When In2Al3P5 [C2] is calculated with r2SCAN (remark: without LO-TO splitting), the maximum zone-center phonon frequency (no LO-TO splitting) is 439 cm⁻¹.
When Ta4NbPt [Amm2] is calculated with r2SCAN, the average bond length from Ta to its 8 closest atoms is 2.829 Å.
We ran SOGGA11 on Pb substituting for Sn in Ti2ZnSn [P4/mmm] (1 in 8) and found that its density of electronic states g(E) within roughly 0.4 eV on either side of the Fermi level is 0.875 states/eV per atom.
When a neutral Mo vacancy in MoRh2Cu [I4/mmm] (32-atom cell, from the pure elements) is calculated with MACE-MPA-0 (machine-learned potential), the defect formation enthalpy ΔHf is 2.52 eV.
When Zr2AgAl2 [P4/mbm] is calculated with SevenNet-l3i5 (machine-learned potential) (remark: doubtful: it relaxed to a cell whose proportions differ from the given one's by over 8%), the average volume per atom is 19.6 Å³ per atom.
We ran PBEsol on Ba2Ag2AsSb [P-6m2] and found that its bulk modulus is 48 GPa.
When F substituting for S in a sheet of In2TeS (1 in 9) is calculated with r2SCAN+rVV10 (remark: doubtful), the work function Φ is 4.57 eV.
When PdCuO2 [R-3m] is calculated with r2SCAN, the average volume per atom is 11.1 Å³ per atom.
We ran HSE06 on the (100) surface plane of Al2S3 (aluminum sulfide) [C2/m] (14.9 Å thin film) and found that its CBM depth below vacuum is 4.14 eV.
We ran HSE06 on Li8SrCaBi4 [P2/m] and found that its onset energy of strong light absorption (abs. coeff. 10/μm) is 2.089 eV, its reflectivity at 589 nm is 40.80 %, its n(589 nm) is 4.479, its Im(ñ) at 589 nm is 0.493, its n(193 nm) is 0.850 and its Im(ñ) at 193 nm is 2.023.
When the (100) Hf3RhCo2 surface [Cmmm] (6.7 Å thin film) is calculated with SevenNet-l3i5 (machine-learned potential), the γ_surf is 1.31 J/m^2.
We ran PBEsol on the point defect H_i[0] in BaPd2Bi3 [R-3m] (24-atom simulation cell) and found that its density of electronic states g(E) within roughly 0.4 eV on either side of the Fermi level is 0.400 states/eV per atom.
We ran r2SCAN on a neutral W vacancy (site 2 of 2) in NbW3Si8 [P4/mmm] (48-atom cell) and found that its density of electronic states g(E) within roughly 0.4 eV on either side of the Fermi level is 0.216 states/eV per atom.
We ran PBEsol on the point defect Sr_Nb in A15 Nb3Ir (1-in-24 replacement) and found that its substitutional energy is 3.96 eV.
When the point defect Ag_Al in Nb2AlC MAX phase (doped with 25% silver) is calculated with vdW-DF3-opt1, the density of electronic states g(E) within roughly 0.4 eV on either side of the Fermi level is 0.418 states/eV per atom.
When the (101) WRu3Si2 surface [P4/mmm] (11.0 Å thin film) is calculated with r2SCAN, the work function Φ is 4.33 eV.
We ran optPBE-vdW on the (100) TbIr2Si2 surface [P4/nmm] (6.1 Å thin film) and found that its work function Φ is 4.34 eV.
When the (101) surface of rutile VO2 [P42/mnm] (9.5 Å film) is calculated with PBEsol, the magnetic moment per atom is 0.33 Bohr magnetons per atom.
When Hf substituting for Nb (site 2 of 4) in VNb4O12 [P1] (1 in 8) is calculated with PBEsol+DMFT, the largest paramagnetic-state d-shell local moment at long times is 0.997 μ_B and the maximum instantaneous local moment of a d shell is 1.591 μ_B.
We ran r2SCAN on hexagonal niobium disilicide and found that its formation energy per atom is -0.54 eV per atom. In experiments on it, the formation enthalpy is -161.1 kJ/mol (powder, 298 K, direct synthesis calorimetry).
When the point defect v_As[0] in Hf6CuAs2 [P31m] (27-atom simulation cell) is calculated with r2SCAN, the average outward breathing displacement of the defect's nearest neighbours is 0.015 Å and the maximum change in position of a host atom is 0.091 Å.
When the point defect Cl_F in a sheet of AcFBrI (1-in-9 replacement) is calculated with r2SCAN, the E_vac − E_VBM is 7.15 eV.
We ran PBEsol on Al3NAsSb [Cm] and found that its a-axis length is 14.34 Å, its unit-cell edge length b is 3.665 Å and its c-axis lattice parameter is 9.152 Å.
We ran mBEEF on Fe substituting for V (next to 2 Al, 6 Cr and 6 V) in V6Cr5Al [Immm] (8.33% Fe) and found that its density of electronic states g(E) within roughly 0.4 eV on either side of the Fermi level is 0.775 states/eV per atom.
When the point defect Pd_Zn[0] (13-fold site) in HfPdZn4 [P4/mmm] (24-atom simulation cell) is calculated with WC, the density of electronic states g(E) within roughly 0.4 eV on either side of the Fermi level is 0.473 states/eV per atom.
When the point defect Ge_P (site 2 of 2) in MgCu2P2O8 [P1] (1-in-8 replacement) is calculated with B3LYP (remark: doubtful), the theoretical largest eigenvalue gap in the neighborhood of the Fermi level is 1.945 eV and the theoretical HOMO-LUMO gap is 1.945 eV.
When the (100) surface of La2ReO5 [I4/m] (8.9 Å film) is calculated with PBEsol, the CBM depth below vacuum is 2.01 eV.
We ran r2SCAN on the (10-10) surface plane of Hf2Se (dihafnium selenide) [P63/mmc] (11.8 Å thin film) and found that its theoretical band gap is 0.00 eV.
We ran rev-vdW-DF2 on S substituting for Se (site 1 of 3) in Mo4Se3Te5 [Pm] (1 in 6) and found that its substitutional energy is -0.40 eV.
When the (100) Zr6AuAg surface [I4/mmm] (4.5 Å thin film) is calculated with HSE06, the density of electronic states g(E) within roughly 0.2 eV on either side of the Fermi level is 0.744 states/eV per atom.
When the (110) surface of La2AgP2O [C2/m] (4.0 Å film) is calculated with HSE06, the E_vac − E_VBM is 3.09 eV.
When the point defect Li_Ga (5-fold site) in LaZnGa3 [I4mm] (1-in-15 replacement) is calculated with WC, the density of electronic states g(E) within roughly 0.4 eV on either side of the Fermi level is 0.302 states/eV per atom.